Simulation summary

formula & space group & system & expt. & theory & V/N [Å³ per atom] \\
\hline
CsMg$_3$CdP$_3$ & #25 & - & - & mBEEF & 26 \\
LaNi$_4$Ag & #216 & - & - & PBEsol & 14 \\
SnBiTe3 & P21/m & - & - & PBEsol & 33 \\
SrMgAg2Au3 & C2 & - & - & r²SCAN & 20 \\
MgIn2 & I4/mmm & - & - & LDA & 22 \\
YSn$_3$ & #63 & P = 2 GPa & - & r²SCAN+SOC & 26 \\
Hf2Ag2ZnF14 & C2/m & - & - & PBEsol & 14 \\
C$_2$N$_2$Te$_2$ & #19 & - & - & PET-OMAD-S+D3(BJ) (machine-learned potential) & 21 \\
MnFe$_8$Pd$_3$ & #47 & - & - & PBEsol & 13 \\
Nb4WSe10 & R3m & +3% biaxial strain in the (0001) plane & - & r²SCAN+rVV10 & 23 \\
CaTiGe2O7 & C2 & +0.5% biaxial strain in the (001) plane & - & HSE06 & 12 \\
Hg2Cd3Te5 & R3m & +2% biaxial strain in the (11-20) plane & - & SOGGA & 35 \\
AuMn$_{3}$N & P$\bar{4}$m2, tetragonal & - & - & r²SCAN & 13 \\
BiTe & Fm-3m & - & volume = 33.85 Å³/atom (diffraction) & rev-vdW-DF2 & 34 \\
Ti5Fe & Cmmm & - & - & HSE12s & 16 \\
Sm$_2$MnIr$_2$ & #12 & - & - & PBEsol & 20 \\